Calculated properties

r2SCAN+U gives Ga₂CrVO₆ (space group No. 146) (remark: without LO-TO splitting) a highest-frequency Γ mode without LO–TO splitting of 680 cm-1.

r2SCAN+U gives CuCoGaF₆ (space group No. 163) (remark: without LO-TO splitting) a highest-frequency Γ mode without LO–TO splitting of 498 cm-1.

r2SCAN+rVV10 gives anti-K2NiF4-type Ca₄Bi₂O (remark: without LO-TO splitting) a highest-frequency Γ mode without LO–TO splitting of 328 cm-1.

r2SCAN gives Cu2InGaO4 (space group P-3m1) (remark: without LO-TO splitting) a highest-frequency Γ mode without LO–TO splitting of 740 cm-1.

r2SCAN+U gives Ti₂O₂F₃ (space group No. 9) (remark: without LO-TO splitting) a highest-frequency Γ mode without LO–TO splitting of 766 cm-1.

r2SCAN gives BaNb₂N₄ (space group No. 9) (remark: without LO-TO splitting) a highest-frequency Γ mode without LO–TO splitting of 927 cm-1.

r2SCAN gives MgAuF₅ (space group No. 2) (remark: without LO-TO splitting) a highest-frequency Γ mode without LO–TO splitting of 615 cm-1.

r2SCAN predicts that BaAg₂Hg₂O₄ (space group No. 125) (remark: without LO-TO splitting) has a highest-frequency Γ mode without LO–TO splitting of 575 cm-1.

r2SCAN predicts that Ba₂CuO₃ (space group No. 71) (remark: without LO-TO splitting) has a highest-frequency Γ mode without LO–TO splitting of 453 cm-1.

r2SCAN gives KInW2O8 (space group P-3m1) (remark: without LO-TO splitting) a highest-frequency Γ mode without LO–TO splitting of 1018 cm-1.

r2SCAN gives SrCa₄P₈ (space group No. 12) (remark: without LO-TO splitting) a highest-frequency Γ mode without LO–TO splitting of 464 cm-1.

r2SCAN gives Na₂MgCl₄ (space group No. 55) (remark: without LO-TO splitting) a highest-frequency Γ mode without LO–TO splitting of 341 cm-1.

r2SCAN gives GaAl₂N₃ (space group No. 8) (remark: without LO-TO splitting) a highest-frequency Γ mode without LO–TO splitting of 792 cm-1.

r2SCAN+rVV10 gives ordered Sn₀.₇₅Ge₀.₂₅S (space group No. 6) (remark: without LO-TO splitting) a highest-frequency Γ mode without LO–TO splitting of 307 cm-1.

r2SCAN gives scheelite-type RbIO₄ (remark: without LO-TO splitting) a highest-frequency Γ mode without LO–TO splitting of 860 cm-1. In experiments on it, the highest zone-centre phonon is 853.3 cm⁻¹ (powder, 293 K, Raman).

r2SCAN+rVV10 gives BaSm₂Se₄ (space group No. 62) (remark: without LO-TO splitting) a highest-frequency Γ mode without LO–TO splitting of 209 cm-1.

r2SCAN gives ordered Ga₀.₅Al₁.₅O₃ (space group No. 148) (remark: without LO-TO splitting) a highest-frequency Γ mode without LO–TO splitting of 819 cm-1.

r2SCAN predicts that LaTaON2 (space group Fmmm) (remark: has imaginary modes; without LO-TO splitting) has a highest-frequency Γ mode without LO–TO splitting of 910 cm-1.

r2SCAN gives Mg₂ScTaO₆ (space group No. 146) (remark: without LO-TO splitting) a highest-frequency Γ mode without LO–TO splitting of 790 cm-1.

r2SCAN gives Sr₆CuRu₂O₁₂ (space group No. 12) (remark: without LO-TO splitting) a highest-frequency Γ mode without LO–TO splitting of 761 cm-1.

r2SCAN predicts that BaSeO4 (space group Pnma) (remark: without LO-TO splitting) has a highest-frequency Γ mode without LO–TO splitting of 935 cm-1.

r2SCAN gives SrBiO2Br (space group Cmcm) (remark: without LO-TO splitting) a highest-frequency Γ mode without LO–TO splitting of 558 cm-1.

r2SCAN gives Cu₂ScO₄ (space group No. 88) (remark: without LO-TO splitting) a highest-frequency Γ mode without LO–TO splitting of 669 cm-1.

r2SCAN predicts that BaSrSi (space group Pnma) (remark: without LO-TO splitting) has a highest-frequency Γ mode without LO–TO splitting of 225 cm-1.